## orthorhombic V6O7F5 (space group Amm2)
DFT (PBEsol) results
cell parameter a: 8.721 Å
unit-cell parameter b: 6.330 Å
lattice parameter c: 6.835 Å

## tetragonal Mg3Li2As2S (space group P4/mmm), bromine substitutional on sulfur, site fraction 1/4
DFT (PBE) results
cell parameter a: 3.917 Å
lattice parameter c: 9.603 Å
mean dopant-site bond length (CN = 6): 2.833 Å
per-atom volume change ΔV/V0: 1.600 %

## MoPb2 (space group P3212)
DFT (PBEsol) results
cell parameter a: 5.439 Å
lattice parameter c: 7.564 Å

## ilmenite SnZnO3
DFT (PBEsol) results
cell parameter a: 5.315 Å
lattice parameter c: 14.04 Å
crystallographic density Dx: 6.731 g/cc
average nearest-neighbor distance: 2.033 Å
mean bond length at the Sn site for 6-fold coordination: 2.089 Å
measured: a = 5.284, c = 14.091 Å (powder, X-ray diffraction)

## trigonal ordered Sn0.375Ge0.625 (space group P3m1), phosphorus substitutional on germanium (site 2 of 5), 5% P-doped
DFT (PBE) results
cell parameter a: 4.307 Å
lattice parameter c: 14.14 Å
mean dopant-site bond length (CN = 4): 2.532 Å
per-atom volume change ΔV/V0: -0.167 %

## tetragonal ordered In0.75Al0.25P (space group P-42m), selenium substitutional on phosphorus, biaxial ε∥ = -2.4% on (001), 25% Se
DFT (PBEsol) results
cell parameter a: 5.657 Å
lattice parameter c: 6.142 Å
mean dopant-site bond length (CN = 4): 2.654 Å
per-atom volume change ΔV/V0: 4.026 %

## orthorhombic HfSiGe (space group F222)
DFT (PBEsol) results
cell parameter a: 5.079 Å
unit-cell parameter b: 8.671 Å
lattice parameter c: 8.966 Å
crystallographic density Dx: 9.393 g/cc
average nearest-neighbor distance: 2.660 Å
mean bond length at the Hf site for 10-fold coordination: 2.825 Å

## β-Si3N4 (space group P63/m), carbon substitutional on nitrogen (site 1 of 2), site fraction 1/16
DFT (PBE) results
cell parameter a: 7.723 Å
lattice parameter c: 2.920 Å
mean dopant-site bond length (CN = 3): 1.824 Å
per-atom volume change ΔV/V0: 1.449 %

## YScFe4 (space group F-43m)
DFT (PBEsol) results
cell parameter a: 6.982 Å

## AgAlSSe (space group Cc)
DFT (PBE) results
cell parameter a: 8.317 Å
unit-cell parameter b: 8.329 Å
lattice parameter c: 6.752 Å
cell angle beta (conventional cell): 127.0 deg

## cubic Cd3Na2S4 (space group P-43m), magnesium substitutional on sodium (site 2 of 2), site fraction 1/8
DFT (PBEsol) results
cell parameter a: 6.047 Å
mean dopant-site bond length (CN = 4): 2.488 Å
per-atom volume change ΔV/V0: -0.272 %

## orthorhombic LaB2 (space group Fmmm)
r2SCAN meta-GGA results
cell parameter a: 5.763 Å
unit-cell parameter b: 5.754 Å
lattice parameter c: 7.004 Å
crystallographic density Dx: 4.591 g/cc
average nearest-neighbor distance: 1.932 Å
mean B NN distance: 1.530 Å

## monoclinic ordered Sn0.0625Ge0.9375 (space group Cm)
DFT (PBE) results
cell parameter a: 15.27 Å
unit-cell parameter b: 4.099 Å
lattice parameter c: 14.21 Å

## Ca3SiO (space group Imma), In substituting for Ca (10-fold site), 16.7% In
DFT (PBE) results
cell parameter a: 6.774 Å
unit-cell parameter b: 9.282 Å
lattice parameter c: 6.774 Å
mean dopant-site bond length (CN = 2): 2.686 Å
per-atom volume change ΔV/V0: 0.753 %

## GeTe, (11-20)-oriented slab, ca. 10 Å thick
DFT (PBEsol) results
cell parameter a: 4.228 Å
unit-cell parameter b: 5.929 Å
average nearest-neighbor distance: 2.722 Å
thickness t measured between outermost atomic centres: 8.253 Å

## orthorhombic ordered Ga0.8Al0.2P (space group Imm2)
DFT (PBE) results
cell parameter a: 3.894 Å
unit-cell parameter b: 19.46 Å
lattice parameter c: 5.503 Å
crystallographic density Dx: 3.669 g/cc
average nearest-neighbor distance: 2.382 Å
shortest interatomic contact: 2.379 Å

## tetragonal ordered Ge0.5Si0.5O2 (space group I-4), gallium substitutional on silicon, +2.25% (001) epitaxial strain, dopant fraction 1/4
DFT (PBE) results
cell parameter a: 5.161 Å
lattice parameter c: 7.618 Å
mean dopant-site bond length (CN = 4): 1.842 Å
per-atom volume change ΔV/V0: 3.014 %

## trigonal Sn3S5Se (space group P3m1), arsenic substitutional on selenium, site fraction 1/4
PBE+D3(BJ) results
cell parameter a: 3.678 Å
lattice parameter c: 17.76 Å
mean dopant-site bond length (CN = 3): 2.726 Å
per-atom volume change ΔV/V0: -0.170 %

## Ba2ZrSnO6 (space group P4/mmm), Sc substituting for Ba, 1 in 6
DFT (PBEsol) results
cell parameter a: 4.169 Å
lattice parameter c: 8.346 Å
mean dopant-site bond length (CN = 12): 2.792 Å
per-atom volume change ΔV/V0: 1.203 %

## cubic AlLaO3 (space group Pm-3m)
DFT (PBEsol) results
cell parameter a: 3.775 Å
crystallographic density Dx: 6.600 g/cc
average nearest-neighbor distance: 2.044 Å
mean bond length at the La site for 12-fold coordination: 2.670 Å
measured: a = 3.778 Å (perovskite); AlLaO3 (rhombohedral perovskite, R-3c): density = 6.51 g/cm³

## monoclinic AlNiF5 (space group C2/m), germanium substitutional on aluminum, site fraction 1/4
DFT (PBEsol) results
cell parameter a: 7.095 Å
unit-cell parameter b: 7.424 Å
lattice parameter c: 3.587 Å
mean dopant-site bond length (CN = 6): 1.800 Å
per-atom volume change ΔV/V0: 3.509 %

## orthorhombic ordered Cd0.5Hg0.5S0.75Se0.25 (space group Pmm2)
DFT (PBE) results
cell parameter a: 4.271 Å
unit-cell parameter b: 8.544 Å
lattice parameter c: 6.016 Å
crystallographic density Dx: 6.060 g/cc
average nearest-neighbor distance: 2.592 Å
mean bond length at the Cd site for 4-fold coordination: 2.601 Å

## NiAs-type BiPt, tin substitutional on bismuth, 12.5% Sn-doped
DFT (PBEsol) results
cell parameter a: 4.332 Å
lattice parameter c: 5.489 Å
mean dopant-site bond length (CN = 6): 2.759 Å
per-atom volume change ΔV/V0: -1.365 %

## trigonal SnGe2SeTe2 (space group P3m1), sulfur substitutional on tellurium (3-fold site), site fraction 1/8
DFT (PBE) results
cell parameter a: 4.195 Å
lattice parameter c: 10.91 Å
mean dopant-site bond length (CN = 3): 2.528 Å
per-atom volume change ΔV/V0: -1.890 %